First-principles data

Within GGA-PBE, Pd₃PtGe₂Si₂ (#6) is found to have a formation energy of -0.51 eV per atom.

Within optB86b-vdW, HfTi₂VSi₄ (#47) (remark: doubtful: it includes the strain energy of another functional's geometry) is found to have a formation energy of -0.43 eV per atom.

Sc₄Ga₃N₇ (#8) was studied in GGA-PBEsol, where its formation energy equals -1.22 eV per atom.

Within r²SCAN, WMo₂ReTe₈ (#25) (remark: doubtful: it includes the strain energy of another functional's geometry) is found to have a formation energy of -0.15 eV per atom.

Within rSCAN, Ag₄OS (#215) (remark: doubtful: it includes the strain energy of another functional's geometry) is found to have a formation energy of -0.12 eV per atom.

ordered Si₀.₅Ge₀.₅ (#8) was studied in PET-MAD-S 1.6 (machine-learned potential), where its formation energy equals 0.00 eV per atom.

CdCuS2 (R3m) was studied in PW91 (remark: doubtful: it includes the strain energy of another functional's geometry), where its formation energy equals -0.35 eV per atom.

Within AM05, PdPtGeSi (Pm) (remark: doubtful: it includes the strain energy of another functional's geometry) is found to have a formation energy of -0.58 eV per atom.

Within MS2, TiSn₂SiO₈ (#2) (remark: doubtful: it includes the strain energy of another functional's geometry) is found to have a formation energy of -2.26 eV per atom.

Within GGA-PBEsol, BeO (F-43m) is found to have a formation energy of -2.83 eV per atom. Experimentally, BeO (P63mc) has a formation enthalpy of -609.4 kJ/mol (298 K).

Within MACE-MPA-0 (machine-learned potential), InLiSe (#123) is found to have a formation energy of -0.50 eV per atom.

Pb₃Si₂C₃ (#156) was studied in rev-vdW-DF2 (remark: doubtful: it includes the strain energy of another functional's geometry), where its formation energy equals 0.87 eV per atom.

TaSn₂S₆ (#164) was studied in rev-vdW-DF2, where its formation energy equals -0.69 eV per atom.

Within DFT-LDA, RuCo₂Ag (#156) (remark: doubtful: it includes the strain energy of another functional's geometry) is found to have a formation energy of 0.36 eV per atom.

PbGe2C (P3m1) was studied in rev-vdW-DF2, where its formation energy equals 0.45 eV per atom.

W₂SbP₂ (#194) was studied in rev-vdW-DF2, where its formation energy equals 0.18 eV per atom.

Within MACE-MPA-0 (machine-learned potential), Heusler Co2MnSi (Fm-3m) is found to have a formation energy of -0.45 eV per atom. Experimentally, Co2MnSi (Fm-3m) has a formation enthalpy of -169 kJ/mol (at 298 K, by direct synthesis calorimetry).

Sc2AlGaP4 (P3m1) was studied in GGA-PBEsol, where its formation energy equals -0.62 eV per atom.

Within PBE+D3(BJ), vanadium disulfide (#164) is found to have a formation energy of -0.98 eV per atom.

Within GGA-PBE, Zn₇S₄Se₃ (#160) (R3m ordered phase, 29% dissimilar pairs) (remark: doubtful: it includes the strain energy of another functional's geometry) is found to have a formation energy of -0.74 eV per atom.

Within r²SCAN, ordered AlP₀.₃₇₅As₀.₆₂₅ (#3) is found to have a formation energy of -0.67 eV per atom.

Within MACE-MPA-0 (machine-learned potential), AuAl₂Bi₂ (#15) is found to have a formation energy of -0.05 eV per atom.

In₈Te₂Se₃S₃ (#8) was studied in PET-OMat-S+D3(BJ) (machine-learned potential), where its formation energy equals -0.46 eV per atom.

SnGeSeTe (Pmc21) was studied in DFT-LDA (remark: doubtful: it includes the strain energy of another functional's geometry), where its formation energy equals -0.21 eV per atom.

Within revPBE, a 2D sheet of SnSSe is found to have a formation energy of -0.32 eV per atom.

Within GGA-PBEsol, Nb₂MoWFe₈ (#156) (remark: doubtful) is found to have a formation energy of -0.14 eV per atom.

Within PET-OMat-S (machine-learned potential), SnSi3C2Ge2 (Cmm2) is found to have a formation energy of 0.38 eV per atom.

Within MACE-MPA-0 (machine-learned potential), HfNbAlC (#187) (P-6m2 ordered phase, 33% dissimilar pairs) is found to have a formation energy of -0.62 eV per atom.

Within GGA-PBE, Pb4C3Ge (P-4m2) (remark: doubtful: it includes the strain energy of another functional's geometry) is found to have a formation energy of 1.20 eV per atom.

Within LAK, TaPd (#129) is found to have a formation energy of -0.31 eV per atom.

Within SevenNet-0 (machine-learned potential), Zr₆CoGa₂ (#189) is found to have a formation energy of -0.41 eV per atom.

Within PET-OMat-S (machine-learned potential), ordered In₀.₅Sc₀.₅N (#156) is found to have a formation energy of -0.83 eV per atom.